Simulation summary

Li2SrCd3 in P6/mmm by DFT-r2SCAN -> average volume per atom 23.7 Å^3/atom
AuGeSc in P6₃mc by DFT-r2SCAN -> average volume per atom 18.6 Å^3/atom; vs experimental value: volume = 18.34 Å³/atom (diffraction)
SbTbZr in I4/mmm by r²SCAN+rVV10 -> average volume per atom 25.2 Å^3/atom
BeF₅RbSr in P3m1 by DFT-r2SCAN -> average volume per atom 14.5 Å^3/atom
ilmenite-type MnNiO₃ by r²SCAN+U -> average volume per atom 9.5 Å^3/atom
sodium peroxide in R3̄ by r²SCAN+rVV10 -> average volume per atom 14.9 Å^3/atom; vs experimental value: Na2O2 (P-62m): volume = 12.40 Å³/atom (diffraction)
Be₂H₃Th in P3̄m1 by DFT-r2SCAN -> average volume per atom 9.8 Å^3/atom
Bi₃La₂ScTe₂ in I4/mmm by DFT-r2SCAN -> average volume per atom 31.9 Å^3/atom
CaIn3P3 in P3m1 by DFT-r2SCAN -> average volume per atom 25.1 Å^3/atom
Sr2Cu3O5 in Immm by vdW-DF-cx -> average volume per atom 13.9 Å^3/atom
IrSiTh in I4₁md by DFT-r2SCAN -> average volume per atom 21.0 Å^3/atom
B₃H₄N₃Si in P2₁/c by r²SCAN+rVV10 -> average volume per atom 10.6 Å^3/atom
HgPd₂Se₃ in P3̄m1 by r²SCAN+rVV10 -> average volume per atom 20.7 Å^3/atom
Heusler Cu₂InTi by DFT-r2SCAN -> average volume per atom 14.9 Å^3/atom; vs experimental value: volume = 15.05 Å³/atom (diffraction)
Na3VS4 in I-43m by r²SCAN+rVV10 -> average volume per atom 21.2 Å^3/atom; vs experimental value: Na3VS4 (P-421c): volume = 22.65 Å³/atom (293 K, diffraction)
Bi₂ClLaO₄ in R3̄m by DFT-r2SCAN -> average volume per atom 18.2 Å^3/atom
CdGeO₈P₂ in C2/m by DFT-r2SCAN -> average volume per atom 11.4 Å^3/atom
spinel magnesium orthogermanate by DFT-r2SCAN -> average volume per atom 10.0 Å^3/atom; vs experimental value: volume = 10.01 Å³/atom (diffraction)
Al₂Au₂La in P4/nmm by DFT-r2SCAN -> average volume per atom 20.8 Å^3/atom
S₄Se₄Si₃Ti in P4̄ by vdW-DF-cx -> average volume per atom 23.8 Å^3/atom
KO₂Sb in C2/c by rev-vdW-DF2 -> average volume per atom 18.6 Å^3/atom
ordered Mg₀.₅Zn₁.₅TiO₄ in C2/c by DFT-r2SCAN -> average volume per atom 10.7 Å^3/atom
AgS₂Sc in R3̄m by DFT-r2SCAN -> average volume per atom 19.4 Å^3/atom
α-rubidium azide in I4/mcm by r²SCAN+rVV10 -> average volume per atom 18.0 Å^3/atom